First-principles data

Formula; Space group; lab value; Theory; Calculated bandgap [eV]
MgZn₂O₃; #186; MgZn2O3 (alloy, P63mc): band gap = 3.99 eV (film, optical transmission); PBE0; 3.70